Simulation summary

Q: What does HSE06 give for H$_2$InFeO$_4$ in Pm?
A: The computed band gap is 3.46 eV.

Task: estimate the HSE06@PBE result for CaCd$_2$P$_2$ in P$\bar{3}$m1 (-2% biaxial strain in the (0001) plane).
Answer: computed band gap 1.69 eV
Experimentally, unstrained CaCd2P2 (P-3m1) has a band gap of 1.58 eV (powder, photoluminescence).

Task: estimate the SCAN result for Au3Mg in Pm-3m.
Answer: elastic constant C44 28.12 GPa, Poisson's ratio (Hill average) 0.419, longitudinal speed of sound in a polycrystal 3.309 km/s, transverse speed of sound in a polycrystal 1.232 km/s and elastic Debye temperature 162.8 K

Task: estimate the PBE+U result for Gd$_2$Pt$_2$O$_7$ in Fd$\bar{3}$m.
Answer: computed gap between filled and empty bands at the mesh's k-points, which can be wider than the band gap (0 if under 0.1 eV) 1.15 eV

Q: What does PBEsol give for WZrSi$_2$ in Pmc2$_1$ (remark: doubtful: it relaxed to a cell whose proportions differ from the given one's by over 8%)?
A: The volume is 15.5 Å³/atom.

Task: estimate the r²SCAN result for TiAl (titanium monoaluminide) in P$\bar{6}$m2.
Answer: volume 16.5 Å³/atom

Task: estimate the r²SCAN result for Si$_2$GeSn in R3m (+1.6% uniaxial strain along [1-100]).
Answer: lattice constant a 4.134 Å, lattice constant c 20.04 Å, density 4.199 g/cm³, mean distance to the nearest neighbour 2.459 Å, shortest distance from Si to its first shell of neighbours 2.403 Å and longest distance from Si to its first shell of neighbours 2.601 Å

Task: estimate the GW (G₀W₀@PBEsol) result for Mg$_2$CdSnO$_4$ in Pm.
Answer: computed band gap 1.50 eV

Task: estimate the MS2 result for WC-type MoN in P-6m2.
Answer: volume 10.1 Å³/atom
Experimentally, MoN (P63mc) has a volume of 10.01 Å³/atom (diffraction).

Task: estimate the LDA result for diamond (carbon) (-2% uniaxial strain along [001]).
Answer: energy relative to the unstrained cell 7.622 meV/atom and uniaxial stress, positive in tension -21.65 GPa

Q: What does PET-OMat-S (machine-learned potential) give for In$_2$Ga$_3$AlN$_6$ in P3m1 (remark: without LO-TO splitting)?
A: The highest zone-center phonon is 611 cm-1.

Task: estimate the PBE+D3 result for Ga7AlAs8 in P-4m2 (remark: doubtful: it includes the strain energy of another functional's geometry).
Answer: formation energy -0.37 eV/atom

Task: estimate the PBEsol result for SnSi5C6 in R3 (-1.6% biaxial strain in the (0001) plane).
Answer: strain normal to the (0001) plane 0.412 %

Task: estimate the PET-OMat-S (machine-learned potential) result for Pb3Se2Te in Immm (-1.6% uniaxial strain along [010]).
Answer: energy relative to the unstrained cell 2.650 meV/atom and uniaxial stress, positive in tension -1.716 GPa

Task: estimate the PBEsol result for Ge$_3$Si$_3$N$_8$ in P$\bar{6}$.
Answer: lattice constant a 7.833 Å, lattice constant c 2.994 Å, density 4.323 g/cm³, mean distance to the nearest neighbour 1.766 Å, shortest distance from Si to its first shell of neighbours 1.736 Å and longest distance from Si to its first shell of neighbours 1.756 Å

Q: What does PET-OMat-S (machine-learned potential) give for AlBNP in P3m1 (-1% biaxial strain in the (0001) plane)?
A: The volume is 11.4 Å³/atom.

Q: What does RPBE give for rhombohedral germanium(II) selenide (remark: doubtful: it relaxed to a cell whose proportions differ from the given one's by over 8%)?
A: The lowest optical phonon at the zone centre (negative if imaginary) is 116.7 cm⁻¹.

Q: What does PBEsol give for AlAs (aluminium arsenide) (at 1 GPa) (remark: without LO-TO splitting)?
A: The highest zone-center phonon is 359 cm-1.
Experimentally, AlAs (zinc blende, F-43m) at ambient pressure has a highest zone-centre phonon of 363 cm⁻¹ (Raman).

Task: estimate the PBE result for K$_3$TaNb$_2$O$_9$ in Cm (+2% biaxial strain in the (100) plane, other dimensions held).
Answer: hole mass (harmonic mean over directions) 1.738 m_e

Q: What does r²SCAN give for B2 CoFe in Pm-3m?
A: The magnetic moment is 2.41 μB/atom.
Experimentally, it has a saturation moment per atom of 2.5 μB (0 K).

Task: estimate the PBEsol result for W2PtSi3 in Cm.
Answer: volume 14.1 Å³/atom

Q: What does HSE06 give for YN in Fm-3m (on the lattice of LuN)?
A: The computed band gap is 0.94 eV.
In the lab, unstrained YN (Fm-3m) shows a band gap of 1.5 eV.

Q: What does PBE give for Ba$_2$InBi in Amm2 (+3.6% shear strain between [100] and [001])?
A: The computed band gap is 0.00 eV.

Q: What does PET-OMat-S (machine-learned potential) give for Fe$_2$Co$_3$Ni$_3$ in P$\bar{4}$m2 (remark: without LO-TO splitting)?
A: The highest zone-center phonon is 275 cm-1.

Task: estimate the r²SCAN result for HfZrTiN$_3$ in C2/c.
Answer: volume 11.1 Å³/atom

Task: estimate the PBE result for Lu$_4$Mn$_7$Ge$_6$ in Im$\bar{3}$m.
Answer: volume 16.6 Å³/atom

Task: estimate the LAK result for a 2D sheet of MoW$_3$Te$_8$.
Answer: electron affinity 3.66 eV

Task: estimate the PBE result for FeNbTe$_3$ in P2$_1$/m (spins alternating (010) planes) (remark: doubtful: it includes the strain energy of another functional's geometry).
Answer: energy relative to the ferromagnetic start 29.97 meV per Fe atom

Q: What does PET-OMAD-S (machine-learned potential) give for Ag3Cu3SnSb in Pmm2?
A: The formation energy is 0.07 eV/atom.

Q: What does PBE give for TiVO4 in I-4m2 (-1% biaxial strain in the (110) plane)?
A: The density of states within about 0.2 eV of the Fermi level is 0.489 states/eV per atom, the spin polarisation near the Fermi level is 93.80 % and the largest spin moment on one atom is 1.070 μB.

Task: estimate the GW (G₀W₀@PBE) result for CuPt-ordered GaAlAs$_2$.
Answer: computed band gap 1.68 eV

Q: What does r²SCAN give for Ga$_2$NP in P$\bar{6}$m2 (remark: doubtful: it includes the strain energy of another functional's geometry)?
A: The formation energy is 0.37 eV/atom.